r2SCAN predicts that Co4NiGe (space group #12) has a cell volume per atom of 11.4 Å3/atom.

In experiments on Ga2S3 (Cc), the volume is 21.34 Å³/atom (294 K, diffraction). r2SCAN predicts that Ga2S3 (space group Imm2) has a cell volume per atom of 21.9 Å3/atom.

PBEsol gives LiCu3 (space group #194) a cell volume per atom of 11.4 Å3/atom.

r2SCAN gives Hf3Zr3Os4Cd3 (space group #107) a cell volume per atom of 18.9 Å3/atom.